1. Tl2Cd2(SO4)3 (space group P213): optB88-vdW orientation-averaged shear modulus G 19.9 GPa, effective isotropic Young modulus Y 49.7 GPa, isotropic Poisson's ratio 0.248, elastic stiffness coefficient c11 62.7 GPa, elastic stiffness coefficient c12 18.0 GPa, elastic stiffness coefficient c13 18.0 GPa; vs expt.: C11 78 GPa (I (cubic), single crystal, Brillouin scattering), C12 30.6 GPa (I (cubic), single crystal, Brillouin scattering)
2. Fe3Si (space group Fm-3m): optB86b-vdW local spin moment on Fe 2.52 Bohr magnetons; vs expt.: ordered moment 2.4 μB (for Fe)